tetragonal Mn3P (No. 82), uniaxial strain ε = -1.6% along [001]; r2SCAN (remark: doubtful); volume 13 Å^3/atom; vs observed: unstrained Mn3P (I-4): volume = 12.13 Å³/atom (diffraction)
rhombohedral PbB2ZrO6 (No. 148); HSE06; volume 12 Å^3/atom
Zr2Nb2Ge3 (C2/m), +2.25% biaxial strain in the (001) plane; HSE06; volume 19 Å^3/atom
Ga5N2P2As (Imm2), -1% uniaxial strain along [010]; r2SCAN; volume 17 Å^3/atom
orthorhombic CrRu5 (No. 65); MACE-MPA-0 (machine-learned potential); volume 14 Å^3/atom
FePt3Cu2 (P4/mmm); SOGGA; volume 13 Å^3/atom
rhombohedral MoH3F3 (No. 160), pressure: 12 GPa; r2SCAN+D3(BJ); volume 7 Å^3/atom
tetragonal Co2NbGe2 (No. 127); SevenNet-l3i5 (machine-learned potential); volume 13 Å^3/atom
hexagonal CaZnGe (No. 194); PBEsol; volume 21 Å^3/atom
tetragonal ordered Mg0.25Cd0.75S (No. 121); PBEsol; volume 24 Å^3/atom
triclinic Sr4Ca4Mg3Ag (No. 1), pressure: 4 GPa; r2SCAN (remark: doubtful: the cells may differ in a second way, such as a distortion that only some of them made, so their differences needn't come from the stated change); volume 33 Å^3/atom
trigonal Ca2MnI6 (No. 162); r2SCAN+rVV10; volume 38 Å^3/atom